{"formula": "RbCd4As3", "sg": "R-3m", "measured": "volume = 26.70 Å³/atom (200 K, diffraction)", "xc": "r2SCAN+rVV10", "volume per atom [A^3/atom]": 26.7}
{"formula": "Ti4AlC2Se", "sg": "P-6m2", "xc": "DFT-r2SCAN", "volume per atom [A^3/atom]": 13.7}